First-principles data

cubic Cd$_2$MnO$_6$Si in #225 by PBEsol (remark: not the ground state) → formation energy -1.60 eV atom⁻¹
SnBi2Te4 in I-4m2 by LDA (remark: doubtful: it includes the strain energy of another functional's geometry) → formation energy -0.09 eV atom⁻¹; vs observed: SnBi2Te4 (R-3m): formation enthalpy = -0.2524 eV/atom (298 K, EMF)
SnPbTi2O6 in P4mm by SCAN (remark: doubtful: it includes the strain energy of another functional's geometry) → formation energy -2.55 eV atom⁻¹
hexagonal GaTi$_2$ in #194 by revPBE → formation energy -0.38 eV atom⁻¹; vs observed: formation enthalpy = -117 kJ/mol (powder, 298 K, direct synthesis calorimetry)
trigonal Al$_2$InN$_6$Sc$_3$ in #156 by PBEsol → formation energy -1.37 eV atom⁻¹
monoclinic Hg$_8$SSe$_3$Te$_4$ in #12 by PET-MAD-S 1.6 (machine-learned potential) → formation energy -0.07 eV atom⁻¹
orthorhombic Al$_2$As$_3$B$_4$N$_3$ in #38 by rev-vdW-DF2 → formation energy -0.07 eV atom⁻¹
HfZrVTe6 in P3m1 by LDA (remark: doubtful: it includes the strain energy of another functional's geometry) → formation energy -0.65 eV atom⁻¹
Fe5SbO8 in C2 by PBE+U → formation energy -1.68 eV atom⁻¹
cubic perovskite BaGeO$_3$, initial symmetry C2/m by WC → formation energy -2.27 eV atom⁻¹
Na4BaN2 in I41/amd by PET-MAD-S 1.6 (machine-learned potential) → formation energy 0.00 eV atom⁻¹
Cd2ZnO3 in P-6m2 by PBEsol → formation energy -1.08 eV atom⁻¹
rhombohedral Al$_2$As$_6$Ga$_5$Sb in #160 by SCAN (remark: doubtful: it includes the strain energy of another functional's geometry) → formation energy -0.37 eV atom⁻¹
LaYTa2O8 in P2 by PBE (remark: doubtful: it includes the strain energy of another functional's geometry) → formation energy -3.40 eV atom⁻¹
orthorhombic NaO$_3$Ta in #38 by r2SCAN → formation energy -2.87 eV atom⁻¹; vs observed: NaO3Ta (orthorhombic perovskite, Pnma): formation enthalpy = -2.856 eV/atom (powder, 298 K, oxide melt solution calorimetry with thermochemical cycle)
NbCo6Ge6 in P6/mmm by LDA (remark: doubtful: it includes the strain energy of another functional's geometry) → formation energy -0.32 eV atom⁻¹
trigonal AlAsGa$_2$P$_2$ in #156 by PBE → formation energy -0.46 eV atom⁻¹
monoclinic AuInSn$_3$ in #9 by PET-MAD-S 1.6 (machine-learned potential) → formation energy -0.03 eV atom⁻¹
trigonal C$_3$Si$_2$Sn in #156 by PBEsol → formation energy 0.36 eV atom⁻¹
monoclinic AsIn$_4$PSb$_2$ in #6 by r2SCAN → formation energy -0.27 eV atom⁻¹
hexagonal InS$_2$Ta in #194 by PBEsol → formation energy -0.95 eV atom⁻¹
S$_6$SnTaTi, 2D sheet by optB88-vdW → formation energy -1.01 eV atom⁻¹
tetragonal CaCu$_2$O$_4$Sr in #123 by LAK (remark: doubtful: it includes the strain energy of another functional's geometry) → formation energy -2.06 eV atom⁻¹
orthorhombic AlAsGa$_4$P$_4$ in #44 by MACE-MPA-0 (machine-learned potential) → formation energy -0.45 eV atom⁻¹
trigonal Ge$_3$Pb in #156 by SCAN (remark: doubtful: it includes the strain energy of another functional's geometry) → formation energy 0.18 eV atom⁻¹
ZrSnSi2O8 in Pm by PBE → formation energy -2.31 eV atom⁻¹
Fe2Co4InSi in R-3m by LDA (remark: doubtful: it includes the strain energy of another functional's geometry) → formation energy -0.11 eV atom⁻¹
cubic CaMn$_3$O$_{12}$Zr$_4$ in #204 by PBE+U → formation energy -3.24 eV atom⁻¹
monoclinic Cu$_2$MgO$_4$Zn in #6 by PBEsol → formation energy -1.24 eV atom⁻¹
monoclinic N$_6$Nb$_2$TaV$_3$ in #6 by PBE (remark: doubtful: it includes the strain energy of another functional's geometry) → formation energy -1.12 eV atom⁻¹
rhombohedral PbSe$_5$Zn$_4$ in #160 by PET-OMAD-S+D3(BJ) (machine-learned potential) → formation energy -0.49 eV atom⁻¹
hexagonal CdGdHg in #194 by MACE-MPA-0 (machine-learned potential) → formation energy -0.40 eV atom⁻¹